First-principles data

TiPtSn(110) (F-43m) contacted by CuAl(11-2) (C2/m)
functional: r2SCAN+rVV10 with HSE06 band edges
remark: this method failed a lab check: a barrier's change between two metals on one substrate
barrier height ΦBn: 0.492 eV
barrier height ΦBp: 0.713 eV

pyrochlore-type scandium disilicate
functional: r²SCAN
shear modulus: 165 GPa
modulus of elasticity: 410 GPa
expt.: Sc2Si2O7 (beta (type C), C2/m): Young's modulus = 229 GPa (ceramic, 300 K, nanoindentation)

monolayer ZrS2 supported on Pd(110)
functional: r2SCAN+rVV10
unrelaxed separation energy per unit area: 1.77 J m⁻²
interlayer spacing at the contact: 1.79 Å
work function Φ of the contact: 4.86 eV
shift of the vacuum level caused by the 2D overlayer: 0.545 eV

Ba3SiO5(110) (I4/mcm) on SiO2(10-10) (P3221)
functional: r2SCAN+rVV10
minimum atom–atom distance between film and substrate: 1.61 Å

Sr3Sn2O7(001) (Cmcm) contacted by Ag(111) (Fm-3m), lattice match 2
functional: r2SCAN+rVV10 with HSE06 band edges
remark: this method failed a lab check: a barrier's change between two metals on one substrate
barrier height ΦBn: 1.26 eV
barrier height ΦBp: 2.87 eV

BN(0001) (P63/mmc) covered by Ca2Ge(100) (Pnma)
functional: r2SCAN+rVV10 with HSE06 band edges
VBO (Ca2Ge − BN): 4.99 eV
CBO (Ca2Ge − BN): 0.169 eV

MnGe2 [I4/mcm, no. 140]
functional: r²SCAN
ΔEf: 0.07 eV/atom

In0.75Ga0.25As/In0.5Ga0.5As0.8125P0.1875 on In0.5Al0.5As(001)
functional: HSE06 + SOC
CBO (In0.5Ga0.5As0.8125P0.1875 − In0.75Ga0.25As): 0.239 eV
VBO (In0.75Ga0.25As − In0.5Ga0.5As0.8125P0.1875): 0.118 eV
calculated band gap of In0.75Ga0.25As: 0.450 eV
calculated band gap of In0.5Ga0.5As0.8125P0.1875: 0.808 eV

Fddd Ag2SO4(001) on Fm-3m CdF2(111)
functional: r2SCAN+rVV10
work of separation: 0.612 J m⁻²
minimum atom–atom distance between film and substrate: 2.21 Å
potential step due to the interface dipole: 0.415 eV

bilayer SnF4
functional: r2SCAN+rVV10
remark: this method failed a lab check: normal stiffness
normal stiffness per unit area: 150 GPa/nm

orthorhombic Ca3AsN
functional: HSE06
calculated direct band gap: 1.70 eV
calculated band gap with SOC: 1.66 eV

Fm-3m NiSi2(111) on R3m InGaZnO4(11-20)
functional: r2SCAN+rVV10
minimum atom–atom distance between film and substrate: 1.68 Å
potential step due to the interface dipole: 0.569 eV

Bi4Si3O12(110) (I-43d) contacted by TaB2(10-11) (P6/mmm)
functional: r2SCAN+rVV10 with HSE06 band edges
remark: this method failed a lab check: a barrier's change between two metals on one substrate
barrier height ΦBn: 1.93 eV
barrier height ΦBp: 2.91 eV

Rh3Ir5 [P4/mmm, no. 123]
functional: r²SCAN
K0: 342 GPa

Ta2O5(100) (C2/c) contacted by NbTe2(20-1) (C2/m)
functional: r2SCAN+rVV10 with HSE06 band edges
remark: this method failed a lab check: a barrier's change between two metals on one substrate
barrier height ΦBn: 1.07 eV
barrier height ΦBp: 3.62 eV

CuAlO2(01-12) (R-3m) covered by CdS(110) (F-43m)
functional: r2SCAN+rVV10 with HSE06 band edges
VBO (CdS − CuAlO2): -0.417 eV
CBO (CdS − CuAlO2): -1.80 eV